PET-OMat-S (machine-learned potential) gives Ti4InSiN2 (P-6m2) a B0 of 151 GPa.
DFT (PBEsol) predicts that NbWCN (Pmn21) has a calculated band gap of 0.00 eV.
DFT (PBEsol) gives NaLi2AgSr2S4 (Cm) an electron effective mass m* of 0.26 m_e.
r2SCAN+D3(BJ) predicts that C4O6 (P21/c) (remark: without LO-TO splitting) has a highest Γ-point phonon frequency of 1920 cm^-1.
AM05 predicts that Ti6GaSn2 (P-62m) has a mean atomic volume of 17.7 Å³/atom.
hybrid DFT (HSE06) gives the Ta-Nb-V compound TaNb2V2 (Cmcm) (remark: doubtful: it relaxed to a cell whose proportions differ from the given one's by over 8%) a density of states within about 0.4 eV of the Fermi energy of 1.107 states/eV per atom, an ω_max(Γ) of the simulation cell of 244.0 cm^-1 and a mixing enthalpy with respect to I4/mmm Ta3V2 and I4/mmm Nb3V2 of 4.600 meV atom⁻¹.
hybrid DFT (HSE06) predicts that the sodium rhodium oxide NaRhO2 (R3m) has a calculated band gap of 3.15 eV. Experimentally, NaRhO2 (R-3m) has a band gap of 1.8 eV (298 K, UV-vis diffuse reflectance).
rMS-RPBEl gives the tungsten silicide W2Si (I4/mcm) a mean atomic volume of 14.4 Å³/atom.